crystal, space group, system, method, remark, top zone-centre optical mode [cm-1], measured
ordered W0.5Mo0.5Se2, Pmmn, uniaxially strained by -0.5% along [010], GFN1-xTB (tight binding), without LO-TO splitting, 306, -
Zr5CN4, R-3m, -, PET-MAD-S 1.6 (machine-learned potential), without LO-TO splitting, 554, -
KRbO8I2, R-3m, -, MACE-MPA-0 (machine-learned potential), without LO-TO splitting, 809, -
C, -, "sheet, +2% uniaxial strain in its plane, at right angles to a shortest lattice vector", LCBOP (force field), without LO-TO splitting, 1491, -
1T-HfSe2, -, +3% (0001) biaxial strain, LDA, without LO-TO splitting, 204, -
MoSSe, -, "sheet, in-plane strain: +2%, biaxial", r2SCAN, without LO-TO splitting, 432, -
Rb2Sn2O5, P4/mmm, -, SevenNet-0 (machine-learned potential), without LO-TO splitting, 675, -
AlBP2, P-4m2, -, PET-OMAD-S (machine-learned potential), without LO-TO splitting, 657, -
ordered GaTe0.5Se0.5, R3m, -, MACE-MPA-0+D3(BJ) (machine-learned potential), without LO-TO splitting, 264, -
CuAu-ordered In0.5Ga0.5Sb, -, +2% (001) biaxial strain, LDA, without LO-TO splitting, 200, -
ordered InP0.5As0.5, P-4m2, -, PBE, without LO-TO splitting, 281, -
TiInP2, P4/mmm, -, LDA, without LO-TO splitting, 324, -
InAlO3, R3c, -, MACE-MPA-0 (machine-learned potential), without LO-TO splitting, 650, -
K2PbSnCl6, P4/mmm, -, PBE, without LO-TO splitting, 237, -
LiBr, -, "sheet, in-plane strain: +3.2%, biaxial", PBE+D4, without LO-TO splitting, 322, -
Ti2PdNiSi4, Pm, -, PET-OMat-S (machine-learned potential), without LO-TO splitting, 451, -
CoGaAl, F-43m, -, PBE, without LO-TO splitting, 281, -
ordered TlCl0.5Br0.5, P4/mmm, -, PBEsol, without LO-TO splitting, 69, -
Ga2AlPAs2, Imm2, -, GFN1-xTB (tight binding), without LO-TO splitting, 379, -
w-BN, -, -2% (10-10) biaxial strain, PBEsol, without LO-TO splitting, 1147, "unstrained BN (hexagonal, AA' stacking, P63/mmc): highest zone-centre phonon = 1366 cm⁻¹ (Raman spectroscopy)"
fluorite-type PtAl2, Fm-3m, "biaxially strained by +2% in the (001) plane, cell otherwise fixed", PET-OMAD-S (machine-learned potential), without LO-TO splitting, 283, -
ordered Ta0.5Nb0.5N, Pmma, -, SevenNet-l3i5 (machine-learned potential), without LO-TO splitting, 693, -
K2VCS, P-6m2, -, SevenNet-0 (machine-learned potential), without LO-TO splitting, 509, -
Hf3V2N5, Immm, -, SevenNet-l3i5 (machine-learned potential), without LO-TO splitting, 513, -